{"compound": "rhombohedral Sn₂Ge₃SiN₈", "space_group": "R3m", "method": "PBEsol", "elastic tensor component C33 [GPa]": 443.4, "elastic tensor component C44 [GPa]": 119.2, "Poisson's ratio (Hill)": 0.252, "hardness (Vickers, empirical estimate) [GPa]": 19.40, "vL (polycrystal) [km s⁻¹]": 7.693, "S-wave velocity of the polycrystalline material [km s⁻¹]": 4.427}
{"compound": "cubic Fe₂InGe", "space_group": "Fm3̄m", "method": "SevenNet-0 (machine-learned potential)", "remark": "not the ground state", "V/N [A^3/atom]": 14.5}
{"compound": "tetragonal BaLa₂Ag", "space_group": "P4mm", "method": "AM05", "DOS near EF (about ±0.2 eV) [states/eV per atom]": 1.264, "Fermi velocity averaged over the Fermi surface [10⁵ m/s]": 2.712}
{"compound": "TaVIr2O8", "space_group": "Immm", "system": "-0.5% biaxial strain in the (001) plane", "method": "optB88-vdW", "net spin moment [μ_B/atom]": 0.08}
{"compound": "rhombohedral PRhF₆", "space_group": "R3̄", "method": "N12", "net spin moment [μ_B/atom]": 0.25}
{"compound": "orthorhombic FeAl (iron monoaluminide)", "space_group": "Imma", "system": "+2% (001) biaxial strain", "method": "PBEsol", "lowest zone-center optical phonon frequency (negative if imaginary) [cm⁻¹]": 162.8}
{"compound": "tetragonal Ni₃Pd", "space_group": "I4/mmm", "system": "with the lattice vectors of Pt₃Pd", "method": "r2SCAN", "DOS near EF (about ±0.2 eV) [states/eV per atom]": 1.515, "Fermi velocity averaged over the Fermi surface [10⁵ m/s]": 2.267, "spin polarization near EF [%]": -80.52, "maximum local spin moment [μ_B]": 0.999}
{"compound": "monoclinic MoP₂ (molybdenum diphosphide)", "space_group": "C2/m", "method": "r2SCAN", "ΔHf [eV per atom]": -0.52}
{"compound": "HgZn5S5Se", "space_group": "P3m1", "method": "r2SCAN", "lowest zone-center optical phonon frequency (negative if imaginary) [cm⁻¹]": 25.20, "orientation-averaged phonon thermal conductivity at 300 K [W m⁻¹ K⁻¹]": 3.223, "basal-plane (⊥ c) lattice thermal conductivity at T = 300 K [W m⁻¹ K⁻¹]": 4.342, "direction-averaged lattice contribution to the thermal conductivity at 300 K with every element isotopically pure [W m⁻¹ K⁻¹]": 3.335}
{"compound": "monoclinic AlInGa₄P₄Sb₂", "space_group": "C2", "method": "r2SCAN", "mh* (harmonic average over directions) [m₀]": 0.189, "largest normal-mode wavenumber at the simulation cell's Brillouin-zone center [cm⁻¹]": 403.3, "mixing enthalpy with respect to Imm2 InGa₂P₂Sb and Imm2 AlGa₂P₂Sb [meV per atom]": -0.116}
{"compound": "HfSi2C3", "space_group": "P3m1", "method": "HSE06", "calculated energy gap [eV]": 1.71}
{"compound": "orthorhombic B₂NP", "space_group": "Pmn2₁", "method": "PBEsol", "VRH shear modulus G [GPa]": 204.4, "Hill Young's modulus EH [GPa]": 472.1, "Poisson's ratio (Hill)": 0.155, "hardness (Vickers, empirical estimate) [GPa]": 30.86, "vL (polycrystal) [km s⁻¹]": 12.44}
{"compound": "trigonal ZnAl₂SnO₆", "space_group": "P3̄m1", "method": "LDA (VWN)", "calculated energy gap [eV]": 0.00}
{"compound": "cubic EuAg₅", "space_group": "F4̄3m", "method": "r2SCAN", "DOS near EF (about ±0.2 eV) [states/eV per atom]": 0.761, "spin polarization near EF [%]": 54.35, "maximum local spin moment [μ_B]": 6.539}
{"compound": "tetragonal Ga₂SiTe", "space_group": "I4̄2d", "system": "+2% uniaxial deformation along [001], cell otherwise fixed", "method": "PBEsol", "strain energy [meV per atom]": 2.781, "uniaxial stress σ (positive in tension) [GPa]": 1.732}
{"compound": "tetragonal Sr₂MnO₄", "space_group": "I4/mmm", "system": "+2.4% (100) biaxial strain", "method": "r2SCAN", "remark": "not the ground state", "net spin moment [μ_B/atom]": 0.43}
{"compound": "triclinic CsRbHOCl", "space_group": "P1", "system": "+0.75% (001) biaxial strain", "method": "r2SCAN+D3(BJ)", "calculated min. direct gap [eV]": 3.875}
{"compound": "cubic AlHfIr₂", "space_group": "Fm3̄m", "system": "with the lattice vectors of MgHfIr₂", "method": "AM05+SOC", "DOS near EF (about ±0.2 eV) [states/eV per atom]": 0.806, "Fermi velocity averaged over the Fermi surface [10⁵ m/s]": 2.994}
{"compound": "cubic Ni₄In₇Sn", "space_group": "P4̄3m", "method": "HSE06", "bulk elastic modulus [GPa]": 89}
{"compound": "cubic TiRuAl₂", "space_group": "Fm3̄m", "method": "PBEsol", "remark": "without LO-TO splitting", "ω_max(Γ) [cm⁻¹]": 346}
{"compound": "hexagonal Cu₇Al", "space_group": "P6̄m2", "method": "WC", "remark": "doubtful: it includes the strain energy of another functional's geometry", "ΔHf [eV per atom]": -0.10}
{"compound": "CaTl2SnSe4", "space_group": "I-42m", "method": "HSE06", "theoretical density [g/cm^3]": 6.132, "avg. NN distance rNN [Å]": 2.797, "cell parameter a [Å]": 8.112, "unit-cell parameter c [Å]": 7.270, "Sn-site bond length averaged over the 4 nearest neighbours [Å]": 2.547}
{"compound": "RbAgTe", "space_group": "P63/mmc", "method": "r2SCAN", "remark": "without LO-TO splitting", "ω_max(Γ) [cm⁻¹]": 131}
{"compound": "monoclinic Si₂GeSn", "space_group": "Cm", "method": "GFN1-xTB (tight binding)", "remark": "without LO-TO splitting", "ω_max(Γ) [cm⁻¹]": 467}
{"compound": "hexagonal BaCaOSe", "space_group": "P6₃mc", "system": "with the lattice vectors of BaCaOS", "method": "LC-ωPBE", "calculated min. direct gap [eV]": 8.913}
{"compound": "W2CoRu5", "space_group": "I4/mmm", "method": "r2SCAN", "V/N [A^3/atom]": 13.7}
{"compound": "cubic Cu₃SbSe₄", "space_group": "P4̄3m", "method": "r2SCAN", "ΔHf [eV per atom]": -0.23, "experiment": "Cu3SbSe4 (I-42m): formation enthalpy -178.6 kJ/mol (powder, 298 K, EMF)"}
{"compound": "TiCuCoAl", "space_group": "F-43m", "method": "PET-OMat-S (machine-learned potential)", "VRH shear modulus G [GPa]": 52.54, "Hill Young's modulus EH [GPa]": 141.6, "elastic tensor component C11 [GPa]": 188.4, "elastic tensor component C12 [GPa]": 138.4, "elastic tensor component C44 [GPa]": 85.99, "Poisson's ratio (Hill)": 0.348}
{"compound": "monoclinic GaAlP₂", "space_group": "P2₁/m", "method": "r2SCAN", "ΔHf [eV per atom]": -0.41}
{"compound": "cubic YScAgIn", "space_group": "F4̄3m", "method": "PBEsol", "remark": "without LO-TO splitting", "ω_max(Γ) [cm⁻¹]": 173}
{"compound": "orthorhombic In₃GaN₂As₂", "space_group": "Amm2", "method": "LDA", "V/N [A^3/atom]": 19.5}
{"compound": "rhombohedral PbSnSSe", "space_group": "R3̄m", "method": "HSE06", "remark": "doubtful: the gap is so narrow that the bands may be inverted", "electron effective mass m* [m₀]": 0.10}